## Sn<sub>2</sub>Si<sub>3</sub>Ge<sub>3</sub> (Pm, monoclinic), +1% uniaxial deformation along [001]
ωB97X results
computed lowest direct band-gap energy E<sub>dir</sub>: 4.974 eV

## barium aluminum oxide (Ama2, orthorhombic), -1% biaxial strain parallel to (001)
AM05 results
computed lowest direct band-gap energy E<sub>dir</sub>: 4.056 eV
lab value: BaAl2O4 (P63): optical gap = 6.5 eV (roughly, at 10 K, by ultraviolet excitation spectroscopy, on a powder)

## Ba3Ga3Ge2SbO14 (P321)
DD-r²SCANH+SOC results
computed lowest direct band-gap energy E<sub>dir</sub>: 6.684 eV

## RbScTe<sub>2</sub> (R-3m, rhombohedral), -0.5% uniaxial deformation along [1-100]
WC results
computed lowest direct band-gap energy E<sub>dir</sub>: 1.289 eV

## Hg<sub>4</sub>S<sub>3</sub>Se (Cm, monoclinic)
DFT-HSE06 results
computed lowest direct band-gap energy E<sub>dir</sub>: 0.153 eV

## MgHgO<sub>2</sub> (C2/c, monoclinic)
DFT-r2SCAN results
computed lowest direct band-gap energy E<sub>dir</sub>: 2.612 eV

## Sr2CdPSb (Cmc21)
DD-RSH-CAM results
computed lowest direct band-gap energy E<sub>dir</sub>: 1.063 eV

## indium mononitride (F-43m, cubic), +2% uniaxial deformation along [110]
HSEsol results
computed lowest direct band-gap energy E<sub>dir</sub>: 0.318 eV
lab value: unstrained InN (zincblende, F-43m): band gap = 0.61 eV (direct)

## LiCuGa<sub>2</sub>Se<sub>2</sub>S<sub>2</sub> (C2, monoclinic), +2.4% (010) biaxial strain, out-of-plane dimension fixed
TASK results
computed lowest direct band-gap energy E<sub>dir</sub>: 2.023 eV

## LaLuS<sub>3</sub> (Pnma, orthorhombic)
DFT-PBEsol results
computed lowest direct band-gap energy E<sub>dir</sub>: 2.051 eV

## AgRhSnS4 (Imma)
DFT-HSE06 results
computed lowest direct band-gap energy E<sub>dir</sub>: 1.915 eV

## MgZn3S2Te2 (Amm2)
SCAN+rVV10 results
computed lowest direct band-gap energy E<sub>dir</sub>: 1.418 eV

## La<sub>2</sub>Zn<sub>2</sub>AsSbO<sub>2</sub> (P4mm, tetragonal)
DFT (LDA) results
remark: doubtful: the gap is so narrow that the bands may be crossed or inverted
computed lowest direct band-gap energy E<sub>dir</sub>: 0.082 eV

## BeTe (F-43m), +1.5% biaxial strain in the (111) plane, other dimensions held
DFT-HSE06 results
computed lowest direct band-gap energy E<sub>dir</sub>: 4.287 eV
lab value: unstrained BeTe (F-43m): smallest direct gap = 4.1 eV (298 K)

## copper(I) tetracyanoborate (P-43m, cubic), -1.6% biaxial strain parallel to (001)
r²SCAN+D4 results
computed lowest direct band-gap energy E<sub>dir</sub>: 3.586 eV

## LiCuSe (P-6m2, hexagonal)
DFT-HSE06 results
computed lowest direct band-gap energy E<sub>dir</sub>: 1.336 eV

## CaGe<sub>4</sub>O<sub>9</sub> (C2, monoclinic)
HISS results
computed lowest direct band-gap energy E<sub>dir</sub>: 6.498 eV

## Mg<sub>3</sub>Zn<sub>2</sub>O<sub>5</sub> (I4/mmm, tetragonal)
DFT-HSE06 results
computed lowest direct band-gap energy E<sub>dir</sub>: 4.883 eV

## InGa<sub>2</sub>Al<sub>2</sub>Sb<sub>5</sub> (R3m, rhombohedral)
TASK results
computed lowest direct band-gap energy E<sub>dir</sub>: 0.789 eV

## Sc<sub>4</sub>GaN<sub>5</sub> (Immm, orthorhombic), in the Sc<sub>4</sub>InN<sub>5</sub> lattice
vdW-DF-C09 results
computed lowest direct band-gap energy E<sub>dir</sub>: 0.767 eV

## LiCaP (P-62m)
DFT-HSE06 results
computed lowest direct band-gap energy E<sub>dir</sub>: 2.194 eV
harmonic mean of the directional hole effective masses: 0.352 mₑ

## B<sub>5</sub>N<sub>4</sub>P (I-4, tetragonal), +0.8% uniaxial deformation along [001]
TASK results
computed lowest direct band-gap energy E<sub>dir</sub>: 4.357 eV

## HgHfCl<sub>6</sub> (R-3, rhombohedral), +1.5% uniaxial deformation along [0001]
DFT-HSE06 results
computed lowest direct band-gap energy E<sub>dir</sub>: 3.356 eV

## bismuth oxysulphide (P-3m1, trigonal)
DFT-HSE06 results
computed lowest direct band-gap energy E<sub>dir</sub>: 2.871 eV